Calculated properties

Compound	Symmetry	System	Functional	Computed electronic band gap [eV]	expt.
Cl5 Co1 Fr2	I4mm, No. 107	-	r2SCAN+U+rVV10	0.7	-
BaTc2F11	I4/mcm	-	r²SCAN	0.1	-
AgCu2PS4	Pmn21	-	GW (G0W0 from r2SCAN)	2.4	-
pyrite-type RuS2	Pa-3	-	GW (G0W0 from r2SCAN)	1.2	band gap = 1.3 eV (single crystal, optical)
FeTi3S6	R-3	-	HSE	0.1	-
Ag1 Np1 S4 Tl2	P2/m, No. 10	-	r²SCAN	0.1	-
Hf1 N6 Na3 U2	C2/m, No. 12	-	HSE	2.2	-
Al1 Fe2 V1	Fm-3m, No. 225	-	GW (G0W0 from HSE06)	0.3	-
O3 Sb1 Yb1	R-3, No. 148	-	HSE	3.3	-
Lu1 N1	Fm-3m, No. 225	on the r2SCAN structure	G0W0 from r2SCAN	0.9	band gap = 1.55 eV (rock-salt)
BiCuS	P1	-	GW (G0W0 from HSE06)	0.2	-
Cu1 Mg1 S4 Zn2	I-42m, No. 121	-	HSE	0.5	-
Cl9 Cu2 K3 V1	P-3m1, No. 164	-	HSE	0.4	-
Ag2 Cu1 P1 Te4	I-4, No. 82	-	GW (G0W0 from HSE06)	0.7	-
monoclinic Cu2GeS3	-	on the r2SCAN structure	G0W0 from HSE06	1.4	band gap = 1.59 eV (exciton photoluminescence)
Ruddlesden–Popper Sr3Ti2O7	I4/mmm	on the r2SCAN structure	G0W0 from r2SCAN	3.6	band gap = 3.2 eV (layered perovskite)
CsRb2NpBr8	P2/m	-	HSE	1.2	-
Bi1 O12 Pb3 V3	Cc, No. 9	on the r2SCAN structure	G0W0 from r2SCAN, plus r2SCAN's shift by spin-orbit coupling	3.9	-
F6 Rb1 Te1	R-3m, No. 166	-	HSE	1.6	-
Cu3 S2 Se2 Ta1	Cmm2, No. 35	-	GW (G0W0 from r2SCAN)	2.8	-
F6 Ni1 Pu1 Tl1	P-31c, No. 163	-	r2SCAN+U	1.2	-
marcasite FeTe2	Pnnm, No. 58	on the r2SCAN structure	G0W0 from r2SCAN, plus r2SCAN's shift by spin-orbit coupling	0.6	band gap = 0.92 eV (thermal gap)
Ag1 Br8 Cu2 Rb3	P-3m1, No. 164	-	HSE	0.6	-
B3 La5 O13	P63/m, No. 176	-	HSE	0.1	-